Simulation summary

When the Pb₂SeTe (112̄0) surface (space group R3̄m, #166) (8.8 Å slab) is calculated with HSE03, the VBM depth below vacuum is 4.9 eV.
We ran rev-vdW-DF2 on a slab cut parallel to the (0001) plane of Si₃N₄ (thickness: approx. 7 Å) and found that its VBM depth below vacuum is 5.9 eV.
We ran r2SCAN on the (11-20) surface of 2H-ScCuO2 (space group P63/mmc) (8.0 Å film) and found that its VBM depth below vacuum is 4.2 eV.
When a sheet of Hf3ZrS4Se4 (space group P3m1) (2 layers) is calculated with PBE0@PBE (remark: doubtful), the VBM depth below vacuum is 6.5 eV.
When the AgNaO₂ (100) surface (space group C2/m, #12) (8.4 Å slab) is calculated with PBEsol+D3(BJ), the VBM depth below vacuum is 5.4 eV.
When the Zn₂STe (112̄0) surface (space group P3m1, #156) (8.1 Å slab) is calculated with HSE03, the VBM depth below vacuum is 5.9 eV.
We ran PBE0@PBE on a sheet of WSeTe (space group R3m) (1 layer) (remark: doubtful) and found that its VBM depth below vacuum is 5.9 eV.
We ran PBE+D3(BJ) on the Al₅P₃As₂ (100) surface (space group Imm2, #44) (3.9 Å slab) and found that its VBM depth below vacuum is 5.7 eV.
When the Zn₄ScNaN₄ (100) surface (space group P2/m, #10) (11.5 Å slab) is calculated with PBE, the VBM depth below vacuum is 3.2 eV.
We ran HSE06@PBE on a two-dimensional (2D) nanosheet of WS₂ (space group P6₃/mmc, #194) (3-layer-thick film) and found that its VBM depth below vacuum is 5.3 eV. In the lab, WS2 (R3m) shows an ionisation energy of 5.74 eV (film, 1 layer).
We ran PBEsol on the Zn₅Se₃Te₂ (100) surface (space group Imm2, #44) (6.2 Å slab) and found that its VBM depth below vacuum is 5.5 eV.
We ran HSE06 on the (11-20) surface of Sr2PH (space group P3m1) (6.6 Å film) and found that its VBM depth below vacuum is 3.5 eV.